How well do first-principles methods describe C4H16N2O8S2Zn (C2/m)?

Volume
- calculated, r2SCAN+rVV10: 9.11 Å³/atom
- expt.: 9.70 Å³/atom (223 K, diffraction)